Calculated properties

Within DFT-PBEsol, UCoAl (space group P-62m, No. 189) (biaxially strained by +1.5% in the (0001) plane) (remark: doubtful) is found to have a density of electronic states g(E) within roughly 0.2 eV on either side of the Fermi level of 1.475 states/eV per atom, a largest single-site spin moment (m_max) of 1.026 μ_B and a strain energy of 3.953 meV atom⁻¹.

ZrO2 (space group P42/nmc) (+1.5% shear strain between [001] and [110]) was studied in WC (remark: doubtful), where its harmonic mean of the directional hole effective masses equals 1.583 m0.

Ru4Ni (space group Immm, No. 71) was studied in DFT-PBEsol, where its enthalpy of formation equals 0.12 eV per atom.

Ag2Cu2O3 (space group I41/amd) (at 9 GPa) was studied in hybrid DFT (HSE06) (remark: doubtful), where its total magnetic moment per atom equals 0.28 μB per atom.

Within DFT (LDA), YNiCu (space group Pmma, No. 51) (biaxially strained by +2% in the (100) plane) is found to have a density of electronic states g(E) within roughly 0.2 eV on either side of the Fermi level of 0.595 states/eV per atom, a strain energy of 3.284 meV atom⁻¹ and an average in-plane stress (tensile positive) of 1.751 GPa.

Within r2SCAN+SOC, A15 Cr3Ge is found to have a calculated Eg of 0.00 eV. Experiment gives it a band gap of 0 eV (A15, a metal, no gap).

Within PET-OMat-S (machine-learned potential), Nb6Mo5Al (space group Immm, No. 71) is found to have an enthalpy of formation of -0.13 eV per atom.

In5GaAlN7 (space group R3m, No. 160) was studied in DFT (r2SCAN), where its volume equals 11.6 Å³/atom.

Ir2PbB2 (space group I4/mmm, No. 139) was studied in PET-OMAD-S (machine-learned potential), where its isotropic shear modulus μ (Hill approximation) equals 16.92 GPa, its Young's modulus (Voigt–Reuss–Hill average) equals 49.00 GPa, its C11 equals 224.6 GPa, its C12 equals 143.3 GPa, its C13 equals 110.7 GPa and its C33 equals 236.1 GPa.

Hf2WAl2Ga (space group C2/m, No. 12) ([001], [010] shear strain component = +4.5%) was studied in DFT-PBEsol, where its density of electronic states g(E) within roughly 0.2 eV on either side of the Fermi level equals 0.628 states/eV per atom, its strain energy equals 9.188 meV atom⁻¹ and its shear stress σs equals 3.792 GPa.

Ba2UMnS6 (space group Fm-3m, No. 225) (+1.5% axial strain in the [110] direction) was studied in hybrid DFT (HSE06), where its largest single-site spin moment (m_max) equals 4.225 μ_B.

Within PBEsol+DMFT, TaMnPd6 (space group P-6m2) is found to have a max. long-lived d moment (PM state) of 4.090 μ_B and a max. instantaneous d moment of 4.165 μ_B.

Ta2W2Co (space group I4/mmm, No. 139) was studied in r2SCAN+rVV10 (remark: not the ground state), where its calculated Eg equals 0.00 eV.

calcium orthogermanate (space group I4/mmm, No. 139) (at 16 GPa) was studied in DFT-PBEsol, where its CBM effective mass equals 0.48 m0.

VNb2TiN4 (space group P3m1, No. 156) was studied in PBEsol+DMFT, where its calculated Eg equals 0.00 eV.

Within PBEsol+D3(BJ), C4H12P10S8 (space group P-1, No. 2) is found to have a CBM effective mass of 1.12 m0.

Y3Ir (space group Cmcm, No. 63) was studied in DFT (LDA), where its calculated Eg equals 0.00 eV. In experiments on Y3Ir (Pnma), the band gap is 0 eV (metallic, no gap).

Co6Sn5Al (space group Cmmm, No. 65) (↑↓↑↓ spin stacking of (001) planes) was studied in DFT-PBEsol, where its volume equals 14.3 Å³/atom.

PtFe15 (space group Pm-3m, No. 221) (+1% axial strain in the [001] direction) was studied in MEAM (force field), where its strain energy equals 0.576 meV atom⁻¹ and its σ (uniaxial, tension positive) equals 1.522 GPa.

Ti4Mn2Rh4Au2Al3Ga (space group Fmm2, No. 42) (+3% axial strain in the [010] direction) was studied in HSEsol, where its density of electronic states g(E) within roughly 0.4 eV on either side of the Fermi level equals 0.256 states/eV per atom.

ZrPt2In5 (space group I4/mmm, No. 139) was studied in DFT-PBEsol, where its enthalpy of formation equals -0.35 eV per atom.

PtCuGaZn (space group F-43m, No. 216) was studied in MACE-MPA-0 (machine-learned potential), where its C11 equals 124.2 GPa, its C12 equals 139.6 GPa and its C44 equals 51.27 GPa.

Within DFT-PBEsol, MnPt2Al (space group Cmmm) (+2% biaxial strain in the (010) plane) (remark: not the ground state) is found to have a volume of 14.4 Å³/atom.

BaSm2Se3 (space group P-3m1, No. 164) was studied in PET-OMat-S (machine-learned potential), where its volume equals 28.8 Å³/atom.

Be2SnSiP4 (space group I-4, No. 82) was studied in PET-OMAD-S (machine-learned potential), where its volume equals 18.0 Å³/atom.

CaSn2Bi2 (space group P6_3/mmc, No. 194) was studied in DFT (r2SCAN), where its volume equals 37.8 Å³/atom.

ZrTiPt2Si2 (space group P-4m2, No. 115) was studied in WC, where its harmonic mean of the directional hole effective masses equals 0.610 m0.

Within DFT-PBEsol, Ba4Sr3MgGe4 (space group Pm) (+2.25% biaxial strain in the (001) plane) is found to have a volume of 33.8 Å³/atom.

Ba2ZnSeO6 (space group Fm-3m, No. 225) was studied in DFT-PBEsol, where its volume equals 12.6 Å³/atom.

Within PET-OMAD-S (machine-learned potential), LiZnGe (space group P63/mmc) is found to have a bulk modulus K of 58 GPa.

Hf3TiS8 (space group R-3m, No. 166) was studied in rev-vdW-DF2, where its harmonic mean of the directional hole effective masses equals 0.316 m0.

BiGaO2S (space group P4mm, No. 99) was studied in hybrid DFT (HSE06), where its calculated Eg equals 2.42 eV.